* BTON (space group #123): HSE06 with spin-orbit coupling where it matters, at 300 K density of states effective mass for electrons m_de with the HSE06 hybrid functional 0.41 m_e
* Al2Mo3Si4 (space group #5): DFT (r2SCAN) formation enthalpy -0.44 eV per atom
* Ti2TaSi6 (space group C222): DFT (r2SCAN) mean atomic volume 14.1 Å³ per atom
* InSc3S6 (space group #15): r2SCAN+rVV10 volumetric mass density 3.42 g/cc, signed distance to the hull of all other phases (positive above) 27 meV per atom, cohesive energy 5.20 eV per atom
* Be2Nb3B4(010) (space group #65): DFT (r2SCAN) surface energy γ 2.47 J/m²
* Au6Pd(10-11) (space group #166): DFT (r2SCAN) surface energy γ 1.11 J/m²
* Hf15SiO32 (space group #1): hybrid DFT (HSE06) theoretical bandgap energy 5.80 eV
* chalcopyrite zinc germanium diarsenide: r2SCAN+rVV10 volumetric mass density 5.37 g/cc, signed distance to the hull of all other phases (positive above) -65 meV per atom, cohesive energy 3.18 eV per atom; vs measured: density = 5.26 g/cm³ (298 K, pycnometry)
* TlPt5As (space group #123): DFT (r2SCAN) elongation ratio of the Wulff shape 1, flatness of the equilibrium crystal shape 1.05, ⟨γ⟩_Wulff 1.19 J/m², E_f of a 5 nm nanoparticle -0.019 eV per atom, sphericity of the Wulff shape 0.96
* VTiLiO4 (space group #74): r2SCAN+U formation enthalpy -2.84 eV per atom
* Ti2CSb(10-13) (space group #194): DFT (r2SCAN) work function φ 4.34 eV
* Nb8ScY7O32 (space group #5): r2SCANh net spin moment 0.00 μ_B/atom
* CaB2C2 (space group #140): the study of doping limits (r2SCAN, against HSE06's band edges) E_CBM − E_pin for n-type doping -1.887 eV, p-type Fermi level limit above E_v -0.24 eV
* Nb3InO9 (space group #4): DFT (r2SCAN) modulus of rigidity (G) 67 GPa, Young's modulus E 164 GPa
* AlFeTm(102) (space group #38): DFT (r2SCAN) surface energy γ 1.65 J/m²
* NaBa17Ca9O27 (space group Cm): PBE0 theoretical bandgap energy 0.63 eV
* Sc3Se (space group Cmcm): DFT (r2SCAN) (remark: the magnetic order is undecided) net spin moment 0.00 μ_B/atom
* HfTaSe (space group P4/nmm): optB86b-vdW volumetric mass density 12.26 g/cc, signed distance to the hull of all other phases (positive above) 405 meV per atom, DOS at E_F 0.70 per eV per atom
* SnNbTi2 (space group #225): DFT (r2SCAN) (remark: the magnetic order is undecided) net spin moment 0.00 μ_B/atom
* Zr5CrSb2 (space group I4/mcm): DFT (r2SCAN) maximum on-site magnetic moment 2.83 μ_B, saturation magnetisation μ_0M_s 0.00 T, abs(P(E_F)) 0.00 %, energy change from FM to the most stable non-FM ordering -78 meV per magnetic atom
* Hf3ScN4 (space group #12): DFT (r2SCAN) mean atomic volume 11.5 Å³ per atom
* Sn4Pd6La (space group #187), neutral tin vacancy: DFT (r2SCAN) change in total supercell magnetisation on introducing a vacancy 0.00 μ_B
* BeGeN2 (space group #26): hybrid DFT (HSE06) theoretical bandgap energy 4.86 eV; vs measured: band gap = 4.9 eV (powder, diffuse reflectance)
* Ba3Ta5O15 (space group P4/mbm): DFT (r2SCAN) mean atomic volume 13.8 Å³ per atom